Simulation summary

IrRhZnSi in #216 by r²SCAN => theoretical band gap 0.0 eV
SrCo₂Ga₂ in #129, (100) slab, 4.2 Å film by HISS => theoretical band gap 0.0 eV
KGdS₂ in #166, (11-20) slab, 8.1 Å film by HISS => theoretical band gap 3.6 eV; vs experiment: KGdS2 (R-3m): band gap = 3.76 eV (doped, band edge in photoluminescence excitation)
Ag2CdSiS4 in Pmn21 by HSE => theoretical band gap 2.2 eV; vs experiment: band gap = 2.56 eV (powder, diffuse reflectance)
ScNiCu in #63 by HSE => theoretical band gap 0.0 eV
SrCa₅O₆ in #12, (010) slab, 5.1 Å film by GW (G₀W₀@r2SCAN) => theoretical band gap 3.1 eV
Ru₆Ge₂Si in #189 by GGA-PBEsol => theoretical band gap 0.0 eV
HT-TiPtGe in Pnma, (001) surface, 11.2 Å film by HSE => theoretical band gap 0.0 eV
MgCdZnSe₃ in #186, (10-10) slab, 7.2 Å film by HSE => theoretical band gap 2.7 eV
RhBi₂ in #14, (010) slab, 13.6 Å film by WC => theoretical band gap 0.0 eV; vs experiment: bulk RhBi2 (phase not stated): band gap = 0 eV (a metal, no gap)
Fe₂Nb₂O₇ in #12, (010) slab, 12.1 Å film by HSE => theoretical band gap 2.5 eV
RbLiZnO₂ in #12, (100) slab, 14.3 Å film by HISS => theoretical band gap 3.4 eV
Sc₂Co₃Al, (10-10)-oriented slab, about 9 Å thick (on the ordered crystal's own axes), with Ni for the outermost Co by r²SCAN => theoretical band gap 0.0 eV
CaNi₄Ga₆ in #187 by OFR2 => theoretical band gap 0.0 eV
Ba₅SrSO₅ in #8 by r2SCAN+D3(BJ)-ATM => theoretical band gap 2.8 eV
Hf₅In₂ in #12, (100) slab, 18.9 Å film by LDA => theoretical band gap 0.0 eV